- WMoS4 (P-6m2): r2SCAN+rVV10 cell volume per atom 18.1 A^3/atom
- La4Ni3O10 (Cmce): r2SCAN meta-GGA cell volume per atom 12.2 A^3/atom; vs observed: volume = 12.16 Å³/atom (diffraction)
- NiSi (nickel monosilicide) (I4/mmm): r2SCAN meta-GGA cell volume per atom 15.7 A^3/atom; vs observed: NiSi (Pnma): volume = 12.09 Å³/atom (diffraction)
- TiTa2O7 (C2/c): r2SCAN meta-GGA cell volume per atom 11.4 A^3/atom
- Cu2Hg5Ti4Te6S2 (P-3m1): r2SCAN meta-GGA cell volume per atom 24.4 A^3/atom
- H8Si9C4O15F6 (P1): r2SCAN meta-GGA cell volume per atom 14.5 A^3/atom
- CsZr3Ta6N12 (P-31m): r2SCAN meta-GGA cell volume per atom 14.7 A^3/atom
- Ba2Sc8Co3Ir5 (I4/mmm): r2SCAN meta-GGA cell volume per atom 20.8 A^3/atom
- black dioptase (copper metasilicate): r2SCAN meta-GGA cell volume per atom 15.6 A^3/atom; vs observed: volume = 15.50 Å³/atom (diffraction)
- Rh2AlPb (P4/mmm): r2SCAN meta-GGA cell volume per atom 16.0 A^3/atom
- Ta6AlBi (P4/mmm): DFT (PBEsol) cell volume per atom 19.2 A^3/atom
- KBaCu3O6 (Immm): r2SCAN+U cell volume per atom 16.3 A^3/atom